Calculated properties

## orthorhombic AgSCN
HSE results
high-frequency relative permittivity: 3.46
refr. index: 1.86
birefringence magnitude: 0.228
sub-bandgap reflectance: 0.090
electronic contribution to the polarizability: 8.70 Å³ per formula unit

## Al<sub>4</sub>NiMgO<sub>8</sub> (#160)
HSE results
high-frequency relative permittivity: 3.12
refr. index: 1.77
birefringence magnitude: 0.030
sub-bandgap reflectance: 0.077
electronic contribution to the polarizability: 13.0 Å³ per formula unit

## Ba<sub>3</sub>P<sub>6</sub>O<sub>6</sub>N<sub>8</sub> (#147)
HSE results
high-frequency relative permittivity: 3.46
refr. index: 1.86
birefringence magnitude: 0.057
sub-bandgap reflectance: 0.091
electronic contribution to the polarizability: 32.5 Å³ per formula unit

## Zr<sub>4</sub>Cu<sub>3</sub>SrO<sub>12</sub> (#204)
HSE results
high-frequency relative permittivity: 4.60
refr. index: 2.15
birefringence magnitude: 0.000
sub-bandgap reflectance: 0.133
electronic contribution to the polarizability: 30.9 Å³ per formula unit

## Cu3TaTe4 (P-43m)
HSE results
high-frequency relative permittivity: 7.98
refr. index: 2.82
birefringence magnitude: 0.000
sub-bandgap reflectance: 0.228
electronic contribution to the polarizability: 34.3 Å³ per formula unit

## K2P3 (Fmmm)
r2SCAN and r2SCAN+rVV10 results
high-frequency relative permittivity: 4.68
ionic contribution to the dielectric constant: 2.60
refr. index: 2.16
birefringence magnitude: 0.396
sub-bandgap reflectance: 0.135
electronic contribution to the polarizability: 18.4 Å³ per formula unit

## CoSb<sub>2</sub>S<sub>2</sub>O<sub>4</sub>F<sub>12</sub> (#2)
HSE results
high-frequency relative permittivity: 2.19
refr. index: 1.48
birefringence magnitude: 0.058
sub-bandgap reflectance: 0.037
electronic contribution to the polarizability: 20.7 Å³ per formula unit

## CuBS<sub>2</sub> (#122)
HSE results
high-frequency relative permittivity: 6.88
refr. index: 2.62
birefringence magnitude: 0.039
sub-bandgap reflectance: 0.201
electronic contribution to the polarizability: 8.89 Å³ per formula unit

## cubic spinel Al<sub>2</sub>ZnS<sub>4</sub>
r²SCAN results
high-frequency relative permittivity: 5.81
ionic contribution to the dielectric constant: 4.75
refr. index: 2.41
birefringence magnitude: 0.000
sub-bandgap reflectance: 0.171
electronic contribution to the polarizability: 18.5 Å³ per formula unit

## Zn<sub>3</sub>ScP<sub>3</sub> (#194)
r²SCAN results
remark: has imaginary modes
high-frequency relative permittivity: 13.8
refr. index: 3.71
birefringence magnitude: 0.016
sub-bandgap reflectance: 0.332
electronic contribution to the polarizability: 24.7 Å³ per formula unit
highest polar longitudinal optical phonon frequency: 398 cm^-1

## Ba3CaF8 (I4/mmm)
r²SCAN results
high-frequency relative permittivity: 2.27
ionic contribution to the dielectric constant: 5.99
refr. index: 1.51
birefringence magnitude: 0.001
sub-bandgap reflectance: 0.041
electronic contribution to the polarizability: 15.4 Å³ per formula unit

## Cu<sub>2</sub>BiLaO<sub>2</sub>S<sub>2</sub> (#99)
r²SCAN results
high-frequency relative permittivity: 8.62
ionic contribution to the dielectric constant: 28.4
refr. index: 2.94
birefringence magnitude: 0.206
sub-bandgap reflectance: 0.242
electronic contribution to the polarizability: 22.6 Å³ per formula unit

## La<sub>4</sub>N<sub>2</sub>Te<sub>3</sub> (#62)
HSE results
high-frequency relative permittivity: 7.54
refr. index: 2.75
birefringence magnitude: 0.114
sub-bandgap reflectance: 0.217
electronic contribution to the polarizability: 42.1 Å³ per formula unit

## BaCuCrS3 (Cmcm)
HSE results
high-frequency relative permittivity: 7.88
refr. index: 2.81
birefringence magnitude: 0.509
sub-bandgap reflectance: 0.225
electronic contribution to the polarizability: 20.0 Å³ per formula unit

## BiAsS3 (Pnma)
r2SCAN and r2SCAN+rVV10 results
remark: has imaginary modes
high-frequency relative permittivity: 10.8
refr. index: 3.28
birefringence magnitude: 0.052
sub-bandgap reflectance: 0.284
electronic contribution to the polarizability: 22.6 Å³ per formula unit
highest polar longitudinal optical phonon frequency: 371 cm^-1

## Pd<sub>3</sub>MgO<sub>6</sub> (#65)
r²SCAN results
high-frequency relative permittivity: 12.5
ionic contribution to the dielectric constant: 4.55
refr. index: 3.53
birefringence magnitude: 0.570
sub-bandgap reflectance: 0.312
electronic contribution to the polarizability: 20.7 Å³ per formula unit

## MoIn<sub>2</sub>SbO<sub>8</sub> (#65)
r2SCAN+U and HSE06 results
high-frequency relative permittivity: 4.63
ionic contribution to the dielectric constant: 13.8
refr. index: 2.15
birefringence magnitude: 0.314
sub-bandgap reflectance: 0.134
electronic contribution to the polarizability: 19.1 Å³ per formula unit

## BaCrF5 (P212121)
HSE results
high-frequency relative permittivity: 2.42
refr. index: 1.56
birefringence magnitude: 0.029
sub-bandgap reflectance: 0.047
electronic contribution to the polarizability: 7.51 Å³ per formula unit

## AsSe<sub>2</sub> (#12)
r2SCAN and r2SCAN+rVV10 results
remark: has imaginary modes
high-frequency relative permittivity: 13.4
refr. index: 3.66
birefringence magnitude: 1.653
sub-bandgap reflectance: 0.326
electronic contribution to the polarizability: 14.7 Å³ per formula unit
highest polar longitudinal optical phonon frequency: 287 cm^-1

## SnCsSe<sub>3</sub> (#2)
r2SCAN and r2SCAN+rVV10 results
high-frequency relative permittivity: 5.80
ionic contribution to the dielectric constant: 4.33
refr. index: 2.41
birefringence magnitude: 0.579
sub-bandgap reflectance: 0.171
electronic contribution to the polarizability: 24.8 Å³ per formula unit

## Ca<sub>3</sub>Si<sub>2</sub>P<sub>4</sub> (#14)
r²SCAN results
high-frequency relative permittivity: 8.53
ionic contribution to the dielectric constant: 6.02
refr. index: 2.92
birefringence magnitude: 0.199
sub-bandgap reflectance: 0.240
electronic contribution to the polarizability: 33.6 Å³ per formula unit

## In<sub>2</sub>Se<sub>5</sub> (#9)
r2SCAN and r2SCAN+rVV10 results
high-frequency relative permittivity: 7.71
ionic contribution to the dielectric constant: 5.09
refr. index: 2.78
birefringence magnitude: 0.143
sub-bandgap reflectance: 0.221
electronic contribution to the polarizability: 32.0 Å³ per formula unit

## PdBaO<sub>3</sub> (#186)
HSE results
high-frequency relative permittivity: 5.03
refr. index: 2.24
birefringence magnitude: 0.705
sub-bandgap reflectance: 0.147
electronic contribution to the polarizability: 10.3 Å³ per formula unit

## Na2MgAlF7 weberite
r²SCAN results
high-frequency relative permittivity: 1.85
refr. index: 1.36
birefringence magnitude: 0.003
sub-bandgap reflectance: 0.023
electronic contribution to the polarizability: 6.77 Å³ per formula unit
highest polar longitudinal optical phonon frequency: 727 cm^-1
lab value: refractive index = 1.348 (at 589 nm, middle principal value)

## InAgCs<sub>2</sub>Cl<sub>6</sub> double perovskite
HSE results
high-frequency relative permittivity: 3.28
refr. index: 1.81
birefringence magnitude: 0.000
sub-bandgap reflectance: 0.083
electronic contribution to the polarizability: 29.2 Å³ per formula unit

## Zn<sub>2</sub>TeO<sub>3</sub>F<sub>2</sub> (#62)
r²SCAN results
high-frequency relative permittivity: 3.57
ionic contribution to the dielectric constant: 7.32
refr. index: 1.89
birefringence magnitude: 0.099
sub-bandgap reflectance: 0.095
electronic contribution to the polarizability: 10.9 Å³ per formula unit

## SbSBr (#62)
r2SCAN and r2SCAN+rVV10 results
high-frequency relative permittivity: 7.51
ionic contribution to the dielectric constant: 91.6
refr. index: 2.74
birefringence magnitude: 0.707
sub-bandgap reflectance: 0.217
electronic contribution to the polarizability: 13.1 Å³ per formula unit

## VPO<sub>4</sub>F (#2)
r2SCAN+U and HSE06 results
high-frequency relative permittivity: 3.69
ionic contribution to the dielectric constant: 10.7
refr. index: 1.92
birefringence magnitude: 0.241
sub-bandgap reflectance: 0.100
electronic contribution to the polarizability: 9.40 Å³ per formula unit

## Al<sub>2</sub>ScCON (#166)
HSE results
high-frequency relative permittivity: 6.10
refr. index: 2.47
birefringence magnitude: 0.190
sub-bandgap reflectance: 0.179
electronic contribution to the polarizability: 10.0 Å³ per formula unit

## LiKTe (#129)
r2SCAN and r2SCAN+rVV10 results
high-frequency relative permittivity: 4.12
ionic contribution to the dielectric constant: 3.52
refr. index: 2.03
birefringence magnitude: 0.062
sub-bandgap reflectance: 0.116
electronic contribution to the polarizability: 10.7 Å³ per formula unit

## SnSO4 (P-1)
r2SCAN and r2SCAN+rVV10 results
high-frequency relative permittivity: 3.57
ionic contribution to the dielectric constant: 17.9
refr. index: 1.89
birefringence magnitude: 0.085
sub-bandgap reflectance: 0.095
electronic contribution to the polarizability: 9.27 Å³ per formula unit

## C16H12NiO12 (P-1)
r2SCAN+rVV10 and HSE06 results
high-frequency relative permittivity: 3.10
ionic contribution to the dielectric constant: 1.17
refr. index: 1.76
birefringence magnitude: 0.462
sub-bandgap reflectance: 0.076
electronic contribution to the polarizability: 35.8 Å³ per formula unit